Calculated properties

Compound	Space group	Case	Theory	Remark	Result	measured
wurtzite GaN with 25% Zn and 25% Si on the cation sublattice	-	stress-free, one quasi-random Ga24Zn12Si12N48 cell	r²SCAN+rVV10	not checked against measurements	cell length a 3.133 Å; lattice constant c 5.099 Å	-
cubic Pd	Fm-3m	-	RPBE	-	cell length a 3.979 Å	a = 3.882 Å (fcc, 293 K)
rhombohedral La<sub>2</sub>CCl	R-3m	-	DFT-PBEsol	-	hexagonal lattice constant a 3.811 Å; c<sub>hex</sub> 21.636 Å	-
h-GaN (layers fixed flat) with 41.7% Sc on the cation sublattice in fully substituted c-axis columns	-	stress-free, Ga28Sc20N48 cell	r²SCAN+rVV10	-	cell length a 3.485 Å; lattice constant c 4.520 Å	-
ZB GaN:Be,O (8.33% of cations replaced by Be, 8.33% of anions by O)	-	stress-free, one quasi-random Ga44Be4N44O4 cell	r²SCAN+rVV10	not checked against measurements	cell length a 4.448 Å	-
D022-TiGa<sub>3</sub>	-	-	RPBE	-	cell length a 3.8401 Å; lattice parameter c 8.9017 Å	a = 3.795, c = 8.748 Å (diffraction)
La–Ga co-doped polar o-phase ZrO<sub>2</sub> (Pca2_1) with La on 3.12% and Ga on 3.12% of cation sites, compensated by vacancies on 1.56% of O sites	-	stress-free, one quasi-random Zr30LaGaO63 cell	DFT-r2SCAN	not checked against measurements	cell length a 5.288 Å; cell parameter b 5.066 Å; lattice constant c 5.120 Å	-
Mg-doped layered hexagonal ZnO (16.7% of cation sites, layers held flat)	-	clamped to the wurtzite phase's (0001) plane at +3% biaxial strain, one quasi-random Zn40Mg8O48 cell	DFT-PBEsol	not checked against measurements	cell length a 3.333 Å; lattice constant c 4.598 Å	-
w-BeO:Mg with Mg at 16.7% of cation sites	-	stress-free, one quasi-random Be40Mg8O48 cell	DFT (LDA)	not checked against measurements	cell length a 2.768 Å; lattice constant c 4.427 Å	-
rock salt GaN with Mg on 25% of the cation sites and Si on 25% of the cation sites	-	stress-free, one quasi-random Ga24Mg12Si12N48 cell	DFT-r2SCAN	not checked against measurements	cell length a 4.176 Å	-
zincblende Ga<sub>0.75</sub>Sc<sub>0.25</sub>N with 4.17% Y cation substitution	-	stress-free, one quasi-random Ga34Sc12Y2N48 cell	r²SCAN+rVV10	not checked against measurements	cell length a 4.615 Å	-
Pca2₁ HfO<sub>2</sub> with In on 12.5% and Nb on 12.5% of the cation sites	-	stress-free, one quasi-random Hf24In4Nb4O64 cell	DFT-HSE06	not checked against measurements	cell length a 5.263 Å; cell parameter b 5.019 Å; lattice constant c 5.064 Å	-
ZrO<sub>2</sub> (polar orthorhombic Pca2₁) doped with Co on 3.12% of the cation sublattice and charge-balanced by vacancies on 1.56% of O sites	-	stress-free, one quasi-random Zr31CoO63 cell	DFT-HSE06	not checked against measurements	cell length a 5.261 Å; cell parameter b 5.056 Å; lattice constant c 5.093 Å	-
B-doped layered hexagonal Al<sub>0.75</sub>Sc<sub>0.25</sub>N (8.33% of cation sites, layers held flat)	-	stress-free, one quasi-random Al32Sc12B4N48 cell	r²SCAN+rVV10	not checked against measurements	cell length a 3.348 Å; lattice constant c 4.344 Å	-
layered Ruddlesden-Popper perovskite Ca<sub>2</sub>TiO<sub>4</sub>	-	(001) film at 0% biaxial strain, space group Pbca, the ideal Ruddlesden-Popper cell's axes a ≤ b	r²SCAN+rVV10	not checked against measurements	a-axis length 3.802 Å; unit-cell edge length b 3.802 Å; lattice parameter c 11.888 Å; formula unit volume V<sub>fu</sub> 85.92 Å3; average M–X–M angle between connected octahedra 157.7 deg	-
ZrO<sub>2</sub> (polar orthorhombic Pca2₁) doped with Bi on 12.5% of the cation sublattice and charge-balanced by vacancies on 3.12% of O sites	-	stress-free, one quasi-random Zr28Bi4O62 cell	DFT (LDA)	not checked against measurements	cell length a 5.281 Å; cell parameter b 5.067 Å; lattice constant c 5.085 Å	-
anatase cell of 12 TiO<sub>2</sub> units with Sc occupying 3 of the Ti sites and 1 of the interstitial sites	-	lowest arrangement found, stress-free, space group P1, the ideal anatase cell's axes a ≤ b	DFT (LDA)	not checked against measurements	a-axis length 3.822 Å; unit-cell edge length b 3.909 Å; lattice parameter c 9.493 Å; formula unit volume V<sub>fu</sub> 35.46 Å3; largest departure of a unit-cell angle from 90° 0.3 deg	-
random zinc-blende Zn0.5Cd0.5Se alloy	-	-	DFT-r2SCAN	-	unit cell parameter a 5.896 Å; mean d(Cd-Se) 2.641 Å; mean d(Se-Zn) 2.472 Å	-
vacancy-compensated layered hexagonal Al<sub>0.75</sub>Sc<sub>0.25</sub>N (buckling fixed at zero, 12.5 cation% Zn, 4.17% of N sites vacant)	-	stress-free, one quasi-random Al30Sc12Zn6N46 cell	DFT-PBEsol	not checked against measurements	cell length a 3.425 Å; lattice constant c 4.281 Å	-
wurtzite GaN with La on 8.33% of the cation sites	-	(0001) film at 0% biaxial strain, one quasi-random Ga44La4N48 cell	DFT-r2SCAN	not checked against measurements	cell length a 3.256 Å; lattice constant c 5.260 Å	-
vacancy-compensated layered hexagonal AlN (buckling fixed at zero, 12.5 cation% Zn, 4.17% of N sites vacant)	-	stress-free, one quasi-random Al42Zn6N46 cell	DFT-r2SCAN	not checked against measurements	cell length a 3.321 Å; lattice constant c 4.173 Å	-
Ti-substituted Al<sub>0.67</sub>Sc<sub>0.33</sub>N in the zinc blende structure, 18.8% of cation sites, charge-balanced by empty cation sites (6.25% of cation sites)	-	stress-free, one quasi-random Al20Sc16Ti9N48 cell	DFT (LDA)	not checked against measurements	cell length a 4.528 Å	-
(In, P) co-doped anatase TiO<sub>2</sub> (1 In_Ti + 1 P_Ti in 8 f.u.)	-	lowest arrangement found, stress-free, space group Cm, the ideal anatase cell's axes a ≤ b	DFT (LDA)	not checked against measurements	a-axis length 3.605 Å; unit-cell edge length b 3.733 Å; lattice parameter c 9.951 Å; formula unit volume V<sub>fu</sub> 33.47 Å3; largest departure of a unit-cell angle from 90° 0.2 deg	-
Ni2In3	P-3m1	-	DFT-PBEsol	-	cell length a 4.3597 Å; lattice parameter c 5.2633 Å	a = 4.39, c = 5.3 Å (δ', D5_13)
zincblende AlN with 12.5% B cation substitution	-	stress-free, one quasi-random Al42B6N48 cell	DFT-r2SCAN	not checked against measurements	cell length a 4.281 Å	-
Pca2_1 Hf<sub>0.5</sub>Zr<sub>0.5</sub>O<sub>2</sub>:Ge with 3.12% Ge on the cation sublattice and 3.12% uncompensated O vacancies on the O sublattice	-	stress-free, one quasi-random Zr16Hf15GeO62 cell	DFT-PBEsol	not checked against measurements	cell length a 5.249 Å; cell parameter b 5.028 Å; lattice constant c 5.067 Å	-
polar orthorhombic (Pca21) ZrO2 with Er on 12.5% of the cation sites and compensating vacancies on 3.12% of the O sites	-	stress-free, one quasi-random Zr28Er4O62 cell	DFT-r2SCAN	not checked against measurements; a more distorted form of the stress-free polar phase is lower	cell length a 5.296 Å; cell parameter b 5.109 Å; lattice constant c 5.161 Å	-
layered hexagonal (held flat) GaN	-	clamped to the wurtzite phase's (0001) plane at -1% biaxial strain	DFT-r2SCAN	not checked against measurements	cell length a 3.152 Å; lattice constant c 5.251 Å	-
perovskite SrTiO3 with 1 Mg for Ti and 2 Nb for Ti in 8 formula units	-	lowest arrangement found, stress-free, space group P1, pseudocubic axes a ≤ b ≤ c	DFT-PBEsol	not checked against measurements; its symmetry isn't settled	a-axis length 3.906 Å; unit-cell edge length b 3.907 Å; lattice parameter c 3.964 Å; formula unit volume V<sub>fu</sub> 60.49 Å3; average M–X–M angle between connected octahedra 169.1 deg	-
Pca2_1 ZrO<sub>2</sub>:Sn with 6.25% Sn on the cation sublattice and 1.56% uncompensated O vacancies on the O sublattice	-	stress-free, one quasi-random Zr30Sn2O63 cell	DFT-r2SCAN	not checked against measurements	cell length a 5.302 Å; cell parameter b 5.063 Å; lattice constant c 5.108 Å	-
ZrO<sub>2</sub> (polar orthorhombic Pca2₁) doped with Cr on 6.25% of the cation sublattice and charge-balanced by vacancies on 1.56% of O sites	-	stress-free, one quasi-random Zr30Cr2O63 cell	DFT-PBEsol	not checked against measurements	cell length a 5.246 Å; cell parameter b 5.041 Å; lattice constant c 5.054 Å	-
hexagonal Co	P6<sub>3</sub>/mmc	-	RPBE	-	cell length a 2.516 Å; lattice parameter c 4.071 Å	-